DFT results

1. rhombohedral MnCr$_{3}$B$_{8}$ (#166): r2SCAN maximum local moment m$_{max}$ 1.98 μB, volume magnetization μ$_{0M}$ 0.11 T, absolute DOS spin polarization at E$_{F}$ 23 %, energy of the lowest non-ferromagnetic order relative to the ferromagnetic state 44 meV per magnetic atom
2. AgCuRhTiO4 (P4/nmm): r2SCAN+U maximum local moment m$_{max}$ 0.41 μB, volume magnetization μ$_{0M}$ 0.10 T, absolute DOS spin polarization at E$_{F}$ 100 %, energy of the lowest non-ferromagnetic order relative to the ferromagnetic state 5 meV per magnetic atom
3. monoclinic ZrGa$_{2}$NiN$_{4}$ (#8): r2SCAN computed direct gap E$_{g}$^dir 1.13 eV
4. (210)-oriented orthorhombic Tl$_{3}$In$_{2}$O$_{10}$H$_{5}$ surface (#31): r2SCAN+rVV10 surface energy 1.01 J m-2
5. orthorhombic NbYO$_{3}$ (#57): r2SCAN crystal density 6.04 g/cm³, energy relative to competing phases -36 meV per atom, cohesive energy E$_{c}$ 7.13 eV/atom
6. Be4Al5V3O16 (P21/m): r2SCAN+U shear modulus 141 GPa, elastic modulus (E) 350 GPa
7. cubic Cr$_{4}$FeLiS$_{8}$ (#216): r2SCAN magnetization M 0.50 μB/atom
8. hexagonal ordered Zr$_{0.75}$Ti$_{0.25}$B$_{2}$ (#191): r2SCAN magnetization M 0.00 μB/atom
9. rhombohedral CuCaLi$_{3}$S$_{3}$ (#160): r2SCAN shear modulus 41 GPa, elastic modulus (E) 99 GPa
10. monoclinic Ni$_{3}$Bi$_{4}$S$_{9}$ (#12): r2SCAN+rVV10 computed electronic band gap 0.64 eV
11. monoclinic Fe$_{3}$NiO$_{5}$F (#4): r2SCAN+U K$_{0}$ 193 GPa
12. monoclinic HfSrS$_{4}$ (#4): r2SCAN+rVV10 magnetization M 0.00 μB/atom
13. rutile-type SiO$_{2}$: diffusion Monte Carlo on cohesion (with LDA's fixed nodes) DMC cohesive energy 6.33 eV/atom [measured: cohesive energy = 1809.7 kJ/mol, or 6.252 eV per atom (stishovite, 298 K, enthalpy of atomisation from thermochemical data)]
14. rhombohedral V$_{2}$MgCaO$_{4}$ (#166): r2SCAN+U E$_{f}$ -2.62 eV/atom
15. (120)-oriented orthorhombic FeZn$_{2}$LiS$_{4}$ surface (#26): r2SCAN surface energy 0.44 J m-2
16. hexagonal VNb$_{4}$Se$_{8}$ (#194): r2SCAN+rVV10 computed electronic band gap 0.00 eV
17. CoNi3 (P63/mmc): PBEsol maximum local moment m$_{max}$ 1.76 μB, volume magnetization μ$_{0M}$ 1.02 T, absolute DOS spin polarization at E$_{F}$ 82 %, energy of the lowest non-ferromagnetic order relative to the ferromagnetic state 47 meV per magnetic atom [measured: CoNi3 (alloy, Fm-3m): saturation moment per atom = 0.9625 μB (magnetic induction); CoNi3 (Fm-3m): ordered moment = 1.9 μB (for Co, neutron diffraction)]
18. orthorhombic Sn$_{2}$PtMg (#44): r2SCAN magnetization M 0.00 μB/atom
19. trigonal Mg$_{7}$B (#164): r2SCAN atomic volume 20.0 Å^3/atom
20. monoclinic Zn$_{3}$Cu$_{2}$O$_{4}$ (#9): r2SCAN magnetization M 0.00 μB/atom
21. (111)-oriented tetragonal Pt$_{9}$Pd surface (#83): r2SCAN surface energy 1.89 J m-2
22. (10$\bar{1}$1)-oriented hexagonal Pt$_{3}$Ir$_{3}$Zr$_{2}$ surface (#194): r2SCAN surface energy 2.53 J m-2
23. monoclinic CaC$_{2}$-II: r2SCAN+rVV10 crystal density 2.24 g/cm³, energy relative to competing phases 103 meV per atom, cohesive energy E$_{c}$ 6.02 eV/atom [measured: density = 2.17 g/cm³ (II, X-ray density)]
24. monoclinic V$_{3}$Mg$_{2}$S$_{5}$ (#12): HSE06, on the structure from r2SCAN high-frequency dielectric constant 6.36